DFT results

PBE gives ScRuP (P-62m) a lattice constant a of 6.556 Å and a lattice constant c of 3.630 Å. r²SCAN predicts that BaPbTi$_2$O$_6$ (I4mm) has a theoretical widest gap near the Fermi level of 2.300 eV and a theoretical gap between filled and empty levels of 2.300 eV. PBE predicts that FeTaN2 (P-6m2) has a volume of 10 Å³ per atom. PBE predicts that high-temperature tetragonal NbPO$_5$ has a volume of 13 Å³ per atom. Measurements on NbPO5 (P4/n) find a volume of 11.97 Å³/atom (diffraction). RPBE predicts that Ir$_2$RhCo$_9$ (P-62m) (remark: doubtful: it includes the strain energy of another functional's geometry) has a formation energy of 0.1 eV per atom. PET-OMat-S (machine-learned potential) predicts that Ti6CN5 (C2/m) has a shear modulus (Hill average) of 166.4 GPa, a Young's modulus (Hill average) of 414.0 GPa, a Poisson's ratio (Hill average) of 0.244, a longitudinal speed of sound in a polycrystal of 9.670 km/s, a transverse speed of sound in a polycrystal of 5.628 km/s and an elastic Debye temperature of 870.9 K. optB88-vdW gives MgSiAsP (I2$_1$2$_1$2$_1$) an electron effective mass of 0.35 electron masses. HSE06@PBE predicts that Cs2ClBr (R-3m) has a theoretical smallest direct gap of 5.555 eV. PW91 predicts that the (110) surface of zinc-blende GaAs (F-43m) (14.1 Å film) has an ionization energy of 4.8 eV. In experiments on it, the ionisation energy is 5.5 eV (zinc blende, single crystal, (110) face, cleaved in UHV). PBEsol gives CaYAsS (P4/mmm) a lattice constant a of 4.028 Å, a lattice constant c of 5.706 Å, a density of 4.233 g/cm³, a mean distance to the nearest neighbour of 2.848 Å and a shortest distance between two atoms of 2.848 Å. HSE06@PBE gives the (0001) surface of corundum-type Ga$_2$O$_3$ (t$_{film}$ = 6.7 Å) a theoretical band gap of 4.9 eV. Experiment gives bulk Ga2O3 (α, corundum, R-3c) a band gap of 5.1 eV. PBEsol predicts that the point defect S$_{\mathrm{N}}$ (next to 4 Ge) in ordered Ge$_{2.5}$Si$_{0.5}$N$_4$ (F-43m) (1-in-16 replacement) has a lattice constant a of 8.294 Å, a mean distance from the doped site to its 4 nearest neighbours of 2.299 Å and a change in volume per atom of 4.683 %. PBE gives the (11-20) surface of ordered Ga$_{0.8}$Al$_{0.2}$P$_{0.4}$As$_{0.6}$ (R3m) (t$_{film}$ = 3.9 Å) (remark: doubtful: it includes the strain energy of another functional's geometry) a surface energy of 0.5 J/m². PET-OMAD-S (machine-learned potential) gives ordered InSe$_{0.25}$S$_{0.75}$ (Pm) (remark: doubtful: it relaxed to a cell whose proportions differ from the given one's by over 8%) a volume of 24 Å³ per atom. PBE+D3(BJ) predicts that a 2D slab of ZnGeBr$_6$ (R3) (thickness of 5 layers) (remark: doubtful) has an electron affinity of 5.6 eV. rev-vdW-DF2 predicts that a 2D slab of ordered GeS$_{0.5}$Se$_{0.5}$ (P2$_1$/m) (thickness of 2 layers) has an electron affinity of 3.8 eV.